Q: What does GGA-PBE give for monoclinic Mg6Al3BS12 (space group Pm)?
A: The average volume per atom is 20 Å³/atom.

Q: What does rigid-ion Morse (force field) give for orthorhombic Sn2SiGeO8 (space group Immm)?
A: The average volume per atom is 10 Å³/atom.

Task: estimate the rev-vdW-DF2 result for rhombohedral PbBi2Se4 (space group R-3m).
Answer: average volume per atom 29 Å³/atom

As measured, TiSi2 (Fddd) has a volume of 14.14 Å³/atom (diffraction).
Q: What does LDA give for C54-titanium disilicide?
A: The average volume per atom is 14 Å³/atom.